Computed values

We ran r2SCAN+rVV10 on MgO (magnesia) [P4/nmm] (remark: doubtful: the result may have an error that comes from the set-up or the analysis; without LO-TO splitting) and found that its highest optical phonon frequency at Γ is 580 1/cm. Measurements on MgO (rocksalt, Fm-3m) find a highest zone-centre phonon of 396 cm⁻¹ (single crystal, 300 K, infrared spectroscopic ellipsometry).
We ran DFT (PBE) on Ta9Mn2Os4 [Cmm2] and found that its largest local spin magnetic moment μ_spin is 1.290 Bohr magnetons.
When Li2CrI6O18 [P3] is calculated with DFT (r2SCAN), the largest local spin magnetic moment μ_spin is 2.110 Bohr magnetons.
When Al2O3 [Pna21] (-2.4% biaxial strain in the (010) plane) is calculated with DFT (PBE), the strain energy per atom is 12.96 meV atom⁻¹ and the mean in-plane stress (negative in compression) is -9.223 GPa.
When Sc5InN6 [C2/m] ((001) biaxial strain, ε = +1.6%) is calculated with MACE-MPA-0+D3(BJ) (machine-learned potential), the strain energy per atom is 7.515 meV atom⁻¹ and the mean in-plane stress (negative in compression) is 6.340 GPa.
When a sheet of BN is calculated with SCAN, the electron affinity (EA) is 0.83 eV.
When VH2 (vanadium dihydride) [I4/mmm] (using the CrH2 cell parameters) is calculated with PET-OMat-S (machine-learned potential), the Γ-point frequency of the computational cell's topmost phonon branch is 1465 1/cm.
We ran PET-OMAD-S (machine-learned potential) on La2IrAuSi2 [Imm2] (uniaxially strained by -1.5% along [100]) and found that its strain energy per atom is 0.895 meV atom⁻¹ and its σ_uniaxial (tensile > 0) is -0.805 GPa.
We ran SevenNet-l3i5+D3(BJ) (machine-learned potential) on RbH8GaN4 [P4/n] and found that its Hill-averaged shear modulus GH is 9.25 GPa, its Hill Young's modulus EH is 22.85 GPa, its C11 is 26.54 GPa, its C12 is 4.86 GPa, its C13 is 10.36 GPa and its C33 is 25.79 GPa.
When GeNb3C3Sn [Pmm2] is calculated with DFT (PBE), the near-Fermi-level density of states (DOS, window half-width ≈ 0.2 eV) is 0.400 states/eV per atom.
When HfZr2N3 [C2/m] is calculated with SevenNet-0 (machine-learned potential), the Hill-averaged shear modulus GH is 98.66 GPa, the Hill Young's modulus EH is 263.7 GPa, the ν_VRH is 0.336, the longitudinal acoustic velocity (polycrystalline average) is 6.588 km/s, the S-wave velocity of the polycrystalline material is 3.272 km/s and the Debye temperature from elastic constants is 476.2 K.
When KNbO3 [P4mm] (-2.4% biaxial strain in the (001) plane, other dimensions held) is calculated with DFT (PBE), the frequency of the lowest Γ-point optical mode (negative values denote imaginary frequencies) is 123.0 1/cm, the mean electronic dielectric constant ε∞ is 5.293, the zero-frequency electronic refractive index (directional average) is 2.301 and the optical anisotropy Δn (ne − no) is -0.291. As measured, unstrained KNbO3 (Amm2) has an electronic permittivity of 4.69 and a refractive index of 2.3. As measured, unstrained KNbO3 (orthorhombic, Amm2) has a size of the birefringence of 0.1789 (single crystal, at 532 nm).
When TiTaRu2 [Fm-3m] (using the TiTaMo2 cell parameters) is calculated with DFT (r2SCAN) (remark: doubtful), the near-Fermi-level density of states (DOS, window half-width ≈ 0.2 eV) is 0.897 states/eV per atom.
We ran GFN1-xTB (tight binding) on TiMo3S8 [P-6m2] (remark: doubtful: it relaxed to a cell whose proportions differ from the given one's by over 8%; without LO-TO splitting) and found that its highest optical phonon frequency at Γ is 403 1/cm.
We ran SevenNet-0 (machine-learned potential) on Cd2SeSO8 [Amm2] and found that its formation energy per atom is -1.15 eV/atom.
We ran rev-vdW-DF2 on Sn3GeS4 [Cm] and found that its average distance from the S site to the atoms in its nearest-neighbour shell is 2.708 angstrom.